We ran GGA-PBE on AlBa$_{2}$Se$_{6}$Ta (No. 123) (under 2 GPa pressure) and found that its density of states within about 0.2 eV of the Fermi energy is 0.214 states/eV per atom.
When fcc Pt is calculated with GGA-PBE, the density of states within about 0.2 eV of the Fermi energy is 1.901 states/eV per atom, the mean Fermi speed is 4.000 10⁵ m/s, the VRH shear modulus G is 51.43 GPa, the modulus of elasticity (Hill average) is 144.1 GPa, the elastic constant C$_{11}$ is 284.7 GPa and the elastic constant C$_{12}$ is 222.0 GPa. In experiments on it, the shear modulus is 64 GPa (approximate, sample dependent), the Young's modulus is 171 GPa (face-centered cubic), the C11 is 346.7 GPa (fcc, 298 K) and the C12 is 251 GPa (cubic, single crystal, 298 K).
We ran PBE+D3(BJ) on ordered GaTe$_{0.6}$S$_{0.4}$ (No. 139) (under 4 GPa pressure) and found that its volumetric strain is -6.303 %.
When InGaO3 (R-3) (-0.8% uniaxial strain along [0001]) is calculated with GGA-PBE, the calculated lowest direct bandgap is 1.986 eV. As measured, unstrained InGaO3 (β-Ga2O3 type, C2/m) has a band gap of 3.3 eV (approximate).
We ran GGA-PBE on Ru5GeSi2 (P2/m) (-3% biaxial strain in the (100) plane, other dimensions held) and found that its total energy per atom referenced to zero strain is 48.78 meV per atom and its ⟨σ$_{∥}$⟩ (tension positive) is -20.99 GPa.
When C$_{3}$GePb$_{4}$ (No. 115) is calculated with PBE+D3(BJ), the cell volume per atom is 22.2 Å^3/atom.
When ordered PbS$_{0.5}$Se$_{0.5}$ (No. 123) (+2.4% biaxial strain parallel to (001)) is calculated with SCAN, the total energy per atom referenced to zero strain is 12.61 meV per atom and the ⟨σ$_{∥}$⟩ (tension positive) is 2.974 GPa.
When MnPdSb (No. 216) (keeping the NiMnSb lattice) is calculated with r²SCAN+rVV10, the density of states within about 0.2 eV of the Fermi energy is 0.239 states/eV per atom, the mean Fermi speed is 9.254 10⁵ m/s, the spin polarisation near the Fermi level is 53.56 % and the highest spin magnetic moment among all atomic sites is 3.968 μ_B. Experiment gives unstrained MnPdSb (F-43m) an ordered moment of 3.95 μB (for Mn, XMCD sum rules).
We ran PBE+D3(BJ) on N$_{2}$SnZn (No. 166) (keeping the ZnGeN$_{2}$ lattice) and found that its calculated E$_{gap}$ is 1.28 eV.
We ran r²SCAN on GeMnPt (No. 194) (FM spin arrangement) and found that its density of states within about 0.4 eV of the Fermi energy is 0.439 states/eV per atom, its spin polarisation near the Fermi level is -17.73 % and its highest spin magnetic moment among all atomic sites is 3.901 μ_B.
When InGa2As2Bi (P3m1) is calculated with HSE, the calculated E$_{gap}$ is 0.00 eV.
When AuCuIn$_{8}$Mn$_{2}$ (No. 89) (uniaxially strained by -1% along [110]) is calculated with PET-OMat-S (machine-learned potential), the total energy per atom referenced to zero strain is 0.505 meV per atom and the uniaxial normal stress (compression negative) is -0.754 GPa.